- Ga₃AlSb₂As₂ [Amm2], 1 + 1 superlattice: PET-MAD-S 1.6 (machine-learned potential) transverse speed of sound in a polycrystal 2.612 km/s, elastic Debye temperature 291.9 K
- CdZnSeTe [R3m]: Stillinger-Weber (force field) volume 28.1 Å³/atom
- dhcp Ag: TPSS calculated band gap 0.00 eV; vs expt.: Ag (Fm-3m): band gap = 0 eV (a metal, no gap)
- CdCl₂, sheet, two layers, turned 180°, Cl over Cd: r2SCAN+D3(BJ) binding energy of the two layers 0.183 J/m²
- Co₄NiPtCu₂ [P2/m], 2 + 2 superlattice: EAM (force field) volume 11.6 Å³/atom
- GaTe, sheet, two layers, parallel, Te over a hollow: PBE+D3(BJ) binding energy of the two layers 0.305 J/m²
- ordered Hf₀.₅Zr₀.₅O₂ [Pc]: GGA-PBEsol mean electron effective mass 1.54 m_e
- Ge₂Sb₂S₅, sheet, two layers, turned 180°, S over a deeper S: rev-vdW-DF2 ionization energy 5.57 eV
- YTaO₄ [P2₁]: GGA-PBE volume 12.1 Å³/atom; vs expt.: YTaO4 (P2/c): volume = 12.25 Å³/atom (diffraction)
- CoB [Cmcm]: GGA-PBE calculated band gap 0.00 eV; vs expt.: CoB (Pnma): band gap = 0 eV (a metal, no gap)
- PtPdTe₂Se₂ [P2/m], 1 + 1 superlattice: AM05 density of states within about 0.4 eV of the Fermi level 0.403 states/eV per atom
- BiSbSe2Te, sheet, two layers, turned 180°, Se over Te: PBE+D3(BJ) ionization energy 5.30 eV
- SnSSe, sheet: HSE03 calculated band gap 1.44 eV
- MnFe₂Ni [Pmmm]: SevenNet-0 (machine-learned potential) formation energy 0.03 eV/atom
- ordered MnSb₀.₅As₀.₅ [P3̄m1], 2 + 2 superlattice: GGA-PBEsol density of states within about 0.4 eV of the Fermi level 0.811 states/eV per atom, spin polarisation near the Fermi level -32.29 %, largest spin moment on one atom 2.645 μB
- CrS₂ [I4̄2d]: LDA (remark: doubtful: the average over energy may be far from the value at the Fermi level itself, and can even change the other way) density of states within about 0.4 eV of the Fermi level 0.557 states/eV per atom, spin polarisation near the Fermi level 44.26 %
- Al₂Ga₂P₃As [Amm2], 1 + 1 superlattice: GGA-PBE hole mass (harmonic mean over directions) 0.237 m_e
- CoPtCu₂ [P4mm]: EAM (force field) volume 12.1 Å³/atom
- Ag₅CuInSn [Pmm2], 1 + 1 superlattice: GGA-PBE volume 18.5 Å³/atom
- ordered NbAs₀.₅P₀.₅ [Imm2]: MACE-MPA-0 (machine-learned potential) volume 16.5 Å³/atom
- CdMnS2 [P3m1]: LDA volume 22.1 Å³/atom
- ordered Ta₀.₅Nb₀.₅N [P3̄m1]: SevenNet-0 (machine-learned potential) bulk modulus 307 GPa
- Mn₂CuCoSnGe [P3m1], 2 + 2 superlattice: GGA-PBE volume 14.4 Å³/atom
- AlAg [P4/nmm]: GGA-PBE (remark: doubtful: it includes the strain energy of another functional's geometry) formation energy -0.06 eV/atom
- Bi₂Te₂Se, sheet, two layers, turned 180°, Te over Te: PET-MAD-S 1.6+D3(BJ) (machine-learned potential) binding energy of the two layers 0.183 J/m²
- Al2AsP [P-4m2], 2 + 2 superlattice: GGA-PBEsol volume 21.7 Å³/atom
- GaBiSb₂Se₆ [P1], 1 + 1 superlattice: GGA-PBE hole mass (harmonic mean over directions) 0.979 m_e
- InScGaAlO₆ [R3], 2 + 2 superlattice: LDA volume 10.4 Å³/atom
- Ge₂SbBiSe₅, sheet, two layers, turned 180°, Se over Sb: HSE electron affinity 4.65 eV
- CoPt [P4/mmm], 3 + 3 superlattice: PET-OMat-S (machine-learned potential) volume 13.4 Å³/atom
- Hf₂ZrCBN [Pc], 2 + 2 superlattice: GGA-PBEsol volume 12.5 Å³/atom
- ordered Cs₀.₅Rb₀.₅O [Pmmm], 2 + 2 superlattice: GGA-PBEsol formation energy -1.11 eV/atom